[rev-vdW-DF2] hexagonal titanium(10-10) surface in P6/mmm, 6.6 Å film: vacuum work function = 3.69 eV [measured: Ti (P63/mmc): work function 4.33 eV (approximate)]
[r2SCAN meta-GGA] orthorhombic WGeSi(001) surface in Cmcm, 4.6 Å film: N(E) within ~0.2 eV of EF = 0.815 states/eV per atom
[DFT (PBEsol)] rhombohedral dicesium oxide(11-20) surface in R-3m, 10.7 Å film: calculated VBM–CBM gap = 0.63 eV [measured: bulk Cs2O (R-3m): band gap 2.0 eV (approximate)]
[CHGNet 0.3.0 (machine-learned potential)] trigonal Cs2KScV2O8 in P3m1: Voigt–Reuss–Hill shear modulus = 19.09 GPa, aggregate Young's modulus Y (VRH) = 50.30 GPa, max. Γ phonon freq. (computed cell) = 921.5 1/cm, ΔE_mix vs. P-3m1 Cs3ScV2O8 and P-3m1 K3ScV2O8 = -3.204 meV/atom, polycrystalline Poisson's ratio ν (Hill average) = 0.318, isotropic aggregate VP = 4.327 km/s
[DFT (PBE)] tetragonal Sr2ZrSnO6(100) surface in P4/mbm, 8.7 Å film: calculated VBM–CBM gap = 2.22 eV
[PBE0@PBE] trigonal ordered Cd0.5Zn0.5Se in P3m1, Te-for-Se substitution (Te_Se) (next to 3 Cd and 1 Zn), 1 in 16: calculated widest band gap in the vicinity of the Fermi level = 2.037 eV, calculated energy of the lowest unoccupied state relative to the highest occupied state = 2.037 eV [measured: undoped Cd0.5Zn0.5Se (alloy, F-43m): band gap 2.1 eV (experimental value quoted from Adachi's 2009 compilation)]
[r2SCAN meta-GGA] fcc Ir in Fm-3m: N(E) within ~0.4 eV of EF = 0.912 states/eV per atom
[DFT (PBE)] monoclinic GeSi2N4(010) surface in P21/m, 5.9 Å film: E_vac − E_VBM = 6.17 eV